Calculated properties

Crystal, Symmetry, Case, measured, Functional, Volume [Å³ per atom]
LuAgSi, P-62m, -, -, DFT-PBEsol, 18
tetragonal BMg₃N₃, "P4/mmm, tetragonal", (100)-plane biaxial strain: -0.75%, unstrained BMg3N3 (P63/mmc): volume 12.46 Å³/atom (diffraction), DFT-PBEsol, 11
tetragonal CdGa₂MgPd₄, "P4/mmm, tetragonal", -, -, MACE-MPA-0 (machine-learned potential), 16
orthorhombic RhScSi, "Pnma, orthorhombic", -, -, DFT-r2SCAN, 16
rhombohedral Rh₄S₃Sb₄Se, "R3, rhombohedral", (0001)-plane biaxial strain: +3%, -, DFT-HSE06, 19
Au8Ag3, C2/m, -1.5% biaxial strain in the (001) plane, -, DFT-r2SCAN, 17
monoclinic AsB₆P₅, "Cm, monoclinic", -, -, DFT-r2SCAN, 12
orthorhombic Al₄AsCu₂PSe₄, "C222, orthorhombic", -, -, DFT-PBEsol, 21
cubic PuRh₂, "Fd-3m, cubic", -, volume 17.49 Å³/atom (diffraction), SOGGA, 17
Cs2CrClBr5, I4mm, -, -, DFT-PBEsol, 32
triclinic C₃Se₈, "P-1, triclinic", -, -, r2SCAN+D3(BJ), 24
cubic GeNSc₃, "Pm-3m, cubic", at p = 12 GPa, -, DFT-r2SCAN, 15
tetragonal CoFeNi₆, "P4/mmm, tetragonal", -, -, DFT-r2SCAN, 11
tetragonal Co₄Ta₅W, "P4/mmm, tetragonal", -, -, vdW-DF3-opt1, 14
cubic AlLi₂Pt, "F-43m, cubic", -, volume 13.47 Å³/atom (diffraction), DFT (LDA), 13
trigonal F₆ZnZr, "P-31c, trigonal", -, -, DFT-PBEsol, 14
hexagonal Ge₆HfPd₆, "P6/mmm, hexagonal", -, -, DFT-PBEsol, 16
rhombohedral Ca₃Co₂O₆, "R-3c, rhombohedral", -, -, DFT-r2SCAN, 11
tetragonal CuTiZr₂, "P4mm, tetragonal", -, -, DFT-PBEsol, 18
cubic B₆Co₂₁Ga₂, "Fm-3m, cubic", at p = 4 GPa, -, DFT-PBEsol, 9
cubic CGaTi₃, "Pm-3m, cubic", -, -, DFT (LDA), 14
orthorhombic CuLu₂N₃, "Immm, orthorhombic", -, -, SevenNet-0 (machine-learned potential), 12
tetragonal GeN₄Si₂Zn, "I-4, tetragonal", -, -, PET-OMat-S (machine-learned potential), 12
rhombohedral MgPbSSe, "R3m, rhombohedral", at p = 6 GPa, -, DFT-PBEsol, 21